First-principles data

## MoW2N3 (Amm2), -1.5% equibiaxial strain in (010)
PBE results
lattice parameter a: 2.844 Å
length of lattice vector b: 2.903 Å
unit-cell edge length c: 14.71 Å
mass per unit volume: 13.82 g/cc
nearest-neighbor distance averaged over all atoms: 2.168 Å
shortest N–neighbor distance in the first coordination shell: 2.142 Å

## GaInO3 (R32)
r2SCAN+SOC results
theoretical Eg (direct): 2.491 eV
experiment: GaInO3 (β-Ga2O3 type, C2/m): band gap 3.3 eV (approximate)

## ordered Sn0.5Si0.5O2 (Pmma)
r2SCAN results
maximum first-shell bond length around oxygen: 1.891 Å

## ordered FeGa1.5Al1.5 (P2/m), +1% equibiaxial strain in (001)
PET-OMat-S (machine-learned potential) results
strain energy: 1.854 meV per atom
mean in-plane normal stress in the tension-positive convention: 1.849 GPa

## hexagonal GaN, -2% equibiaxial strain in (0001)
GW (G0W0 from PBE) results
theoretical VBM–CBM gap: 2.97 eV
experiment: unstrained GaN (P63mc): band gap 3.45 eV (298 K, direct)

## Sn4Co5Cr3Y3 (P63mc)
PBE results
maximum atom-resolved spin moment: 2.540 μ_B

## α-GeTe (R3m)
PBE results
volume per atom: 27.9 Å³/atom
experiment: GeTe (Fm-3m): volume 26.81 Å³/atom (diffraction)

## BiAu2SbSe4 (Cc)
r2SCAN+rVV10 results
remark: doubtful: it includes the strain energy of another functional's geometry
formation enthalpy: -0.13 eV atom⁻¹

## NiZnTi2O6 (R3), -3% uniaxial strain along [1-100]
PBEsol results
magnetization M: 0.20 μB per atom

## ordered Hf0.75Ti0.25O2 (P-4m2)
r2SCAN results
theoretical Eg (direct): 2.650 eV

## VLi8O6 (R-3), -1% equibiaxial strain in (0001)
SCAN results
maximum atom-resolved spin moment: 1.017 μ_B

## Ni3PdGe4 (Pm)
PBE results
volume per atom: 14.6 Å³/atom

## AlRuMnTa (F-43m), under biaxial strain of -1.5% in the (001) plane, other dimensions fixed
vdW-DF-cx results
DOS near EF (about ±0.2 eV): 0.843 states/eV per atom
average Fermi velocity: 2.363 10⁵ m/s
spin polarization P close to the Fermi level: -68.82 %
maximum atom-resolved spin moment: 0.823 μ_B
strain energy: 10.88 meV per atom
mean in-plane normal stress in the tension-positive convention: -8.528 GPa

## SnSc6B2Sb (P4/mmm)
PET-OMAD-S (machine-learned potential) results
remark: without LO-TO splitting
ω_max(Γ): 566 cm^-1

## ordered W0.5Mo0.5S2 (P-6m2), +0.5% equibiaxial strain in (0001)
GFN1-xTB (tight binding) results
remark: doubtful: it relaxed to a cell whose proportions differ from the given one's by over 8%
volume per atom: 17.4 Å³/atom

## Bi9Co4Y11 (Cmmm)
PBE results
volume per atom: 25.7 Å³/atom

## Al8Mn4Y (I4/mmm)
PBE results
maximum atom-resolved spin moment: 1.810 μ_B

## B2NP (Cm), -1.5% biaxial strain in the (001) plane
PBE results
electron effective mass m*: 0.48 m_e

## TiWO5 (Pmn21), -0.8% biaxial strain in the (001) plane
PBE results
remark: doubtful
electron effective mass m*: 0.76 m_e

## AlGaInAs3 (Imm2)
HSE06@PBE results
theoretical VBM–CBM gap: 1.25 eV

## AlGaSc2N4 (P3m1), -1% equibiaxial strain in (0001)
PBEsol results
ε⊥ (normal to the (0001) plane): 1.074 %

## Pt2CoRh (C2/m), [001] axis strained uniaxially by +2%
PBEsol results
magnetization M: 0.76 μB per atom

## Ta5O12 (C2)
PBE results
lowest optical-branch frequency at the BZ center (negative for an imaginary mode): 53.66 cm^-1

## Ag2NaBr2I (P3m1)
PBEsol results
remark: doubtful
average high-frequency dielectric constant: 5.199

## Sn2MoNbS8 (Pmm2)
MS2 results
theoretical VBM–CBM gap: 0.00 eV

## 2H-SnS2 (P-3m1), [1-100] axis strained uniaxially by -2.4%
PBE+D3(BJ) results
lattice parameter a: 3.609 Å
unit-cell edge length c: 5.850 Å
mass per unit volume: 4.532 g/cc
nearest-neighbor distance averaged over all atoms: 2.554 Å
shortest Sn–neighbor distance in the first coordination shell: 2.554 Å
maximum first-shell bond length around tin: 2.585 Å
experiment: unstrained SnS2 (1T layered, P-3m1): a = 3.65, c = 5.9 Å; unstrained SnS2 (hexagonal, P-3m1): density 4.5 g/cm³

## MoWSeTe3 (P3m1), under biaxial strain of +1% in the (0001) plane, other dimensions fixed
LDA results
electron effective mass m*: 0.79 m_e

## ordered PbS0.5Se0.5, 2D form
PBE results
remark: doubtful
electron effective mass m*: 0.13 m_e

## MgRh (Pm-3m), at the lattice parameters of RhAl
MACE-MPA-0 (machine-learned potential) results
K0: 190 GPa

## Y2InGaS6 (P-6m2)
r2SCAN results
lattice parameter a: 4.226 Å
unit-cell edge length c: 15.35 Å
mass per unit volume: 3.881 g/cc
nearest-neighbor distance averaged over all atoms: 2.531 Å
shortest S–neighbor distance in the first coordination shell: 2.394 Å
maximum first-shell bond length around sulfur: 2.786 Å

## BiAuF4 (Cmmm)
r2SCAN+D3(BJ) results
volume per atom: 18.7 Å³/atom

## Hf4CP4 (I4/mmm), under biaxial strain of -3.6% in the (001) plane, other dimensions fixed
PBEsol results
nearest-neighbor distance averaged over all atoms: 2.363 Å
shortest Hf–neighbor distance in the first coordination shell: 2.195 Å
maximum first-shell bond length around hafnium: 2.454 Å